## cubic ScN
r2SCAN results
net magnetization: 0.00 μB per atom

## Mn2FeB4 in Immm
PBEsol results
electrical resistivity due to phonon scattering at room temperature along the least resistive direction: 56.63 μΩ-cm
mean spin polarisation of the phonon-limited current: 45 %
magnitude of the average transport spin polarization (electron–phonon scattering only): 45 %
maximum spin polarization of the phonon-limited current over all directions: 54 %

## SiB3N3H4 in Cm
DD-r²SCANH results
DD-r²SCANH direct–fundamental gap difference Eg,dir − Eg: 0.29 eV

## ThSn in Fm-3m
phonons alone in r²SCAN, at 300 K results
electron MFP at room temperature: 21.7 nm

## Ba(N3)I in P4/nmm
r2SCAN results
mean atomic volume: 24.3 Å3/atom

## NaIO2F2 in Cmcm
r2SCAN results
r2SCAN-calculated ε_inf: 2.60

## SrHfS3 in Pnma
r²SCAN+rVV10 results
largest principal effective mass of holes: 1.65 m_e
vertical energy spacing from the valence band edge to the next band below: 0.24 eV
minimum energy separation to the next conduction band for states near the CBM: 0.13 eV
minimum splitting between the top two valence bands near the VBM: 0.06 eV
splitting between the spin-up and spin-down conduction band minima: 0.00 eV
energy separation between the VBM and the opposite-spin valence band edge: 0.00 eV

## WO3 in Amm2
r2SCAN results
stabilisation energy of the polar phase relative to the non-polar reference: 28.3 meV atom⁻¹
ferroelectric switching barrier: 28.3 meV atom⁻¹

## CaMgIn in Pnma
r²SCAN, from the optical spectrum results
Drude plasma energy ħω_p: 3.47 eV

## ordered Cs0.5Rb0.5Au in R-3m
r²SCAN+rVV10 results
net magnetization: 0.00 μB per atom

## BaBeSb2 in P4/nmm
a learned potential, on a structure that the potential relaxed and DFT didn't results
MLIP-relaxed volume (no DFT relaxation): 27.43 Å3/atom
E_f (MLIP energy and geometry, not DFT-relaxed): -0.610 eV atom⁻¹
energy relative to competing phases from a machine-learning potential, on a geometry optimized with the potential but not with DFT: 37 meV atom⁻¹

## CdSnF6 in R-3
r2SCAN results
heat of formation: -2.65 eV atom⁻¹

## LiCo4AlO8 in F-43m
r2SCAN results
density: 5.29 g/cm^3
energy relative to the most stable decomposition products: -5 meV atom⁻¹
E_coh: 5.16 eV atom⁻¹

## BaTaVO6 in Pc
DD-r²SCANH with spin-orbit coupling results
calculated Eg: 4.38 eV

## tetragonal BiOBr in P4/nmm
DD-r²SCANH with spin-orbit coupling results
calculated Eg: 3.13 eV
lab value: band gap = 2.92 eV (experimental value quoted from Springer Materials)

## Sc2TlN in P63/mmc
PBEsol results
resistivity of a square wire of width 8 nm at room temperature: 20.4 μΩ-cm